DFT results

Ga2Al3N5 [Imm2], +6.75% shear strain between [001] and [100] by PBEsol → theoretical direct band gap 2.742 eV; vs lab value: Al0.6Ga0.4N (alloy, wurtzite, P63mc): band gap 4.72 eV (film, 295 K, optical transmission)
Zr3TiO8 [Cmmm] by HSE06 → theoretical direct band gap 4.347 eV
Pb5 S3 Sn1 Te3 [P3m1], -1.2% uniaxial strain along [0001] by r2SCAN → theoretical direct band gap 0.619 eV
CO2-III [Cmce], at 4 GPa by HSE06+D3 → theoretical direct band gap 9.417 eV, harmonic mean of the directional hole effective masses 2.174 m0
C40 CrSi2 by LDA → theoretical direct band gap 0.496 eV; vs lab value: smallest direct gap 0.67 eV (optical absorption)
Ga2 Se2 Te1 [I41md], -1.5% biaxial strain in the (001) plane by PBEsol+D3 (remark: doubtful: the result may owe much to the strain of another method's geometry) → theoretical direct band gap 1.678 eV
KScSiSe2S2 [P21], on the lattice of KYSiSe2S2 by r2SCAN → theoretical direct band gap 2.206 eV
Ga1 O6 Sc1 Y2 [R-3] by GW (G0W0@HSE06) → theoretical direct band gap 6.798 eV, median of the energy distribution of optical transitions 10.75 eV
C30H20 [P-1] by LDA → theoretical direct band gap 1.496 eV
Fe1 Ru1 Ta1 Tl1 [F-43m] by HSE06 (remark: doubtful) → theoretical direct band gap 0.834 eV
F2 K1 O8 Rb1 Se2 [P1] by HSEsol → theoretical direct band gap 5.194 eV
Be3CdS4 [P-43m] by HSE06 → theoretical direct band gap 4.166 eV
C8H6Te2 [P21/c] by TPSSh → theoretical direct band gap 2.621 eV
Ba2 Cd1 N2 [I4/mmm], +0.5% uniaxial strain along [110] by HSE06@PBE → theoretical direct band gap 1.203 eV
Mg1 Sc2 Te4 [Ama2] by HSE06 → theoretical direct band gap 2.256 eV
C5H5N3O [P-1], at 8 GPa by revPBE0 → theoretical direct band gap 4.197 eV